Simulation summary

When ScFeSr3O6 (space group R-3c, #167) is calculated with r2SCAN+U, the formation enthalpy is -3.00 eV per atom.
We ran r²SCAN on Cd2Lu (space group P6/mmm, #191) and found that its formation enthalpy is -0.29 eV per atom.
When UNa2Cs3Cl9 (space group P-3m1, #164) is calculated with r2SCAN+U, the formation enthalpy is -2.20 eV per atom.
We ran r2SCAN+rVV10 on AuSr3I3 (space group P2_1/m, #11) and found that its formation enthalpy is -1.45 eV per atom.
When C12H22B12Cl12N4 (space group P-1, #2) is calculated with r2SCAN+rVV10, the formation enthalpy is -0.45 eV per atom.
When La2TeO6 (space group P321, #150) is calculated with r²SCAN, the formation enthalpy is -2.71 eV per atom.
When Ir8MgSr3 (space group R3m, #160) is calculated with r²SCAN, the formation enthalpy is -0.28 eV per atom.
We ran r²SCAN on Al2In3Sr3 (space group Cmcm, #63) and found that its formation enthalpy is -0.49 eV per atom.
When AlGaBiSe4 (space group P4/nnc, #126) is calculated with r2SCAN+rVV10, the formation enthalpy is -0.74 eV per atom.
When C6H6Br2 (space group P3_221, #154) is calculated with r2SCAN+rVV10, the formation enthalpy is -0.02 eV per atom.
When Ba3Si4 (space group Immm, #71) is calculated with r²SCAN, the formation enthalpy is -0.49 eV per atom. Experiment gives Ba3Si4 (P42/mnm) a formation enthalpy of -354.9 kJ/mol (powder, Knudsen effusion vapour pressures).
We ran r²SCAN on CrPd3 (space group I4/mmm) and found that its formation enthalpy is -0.14 eV per atom.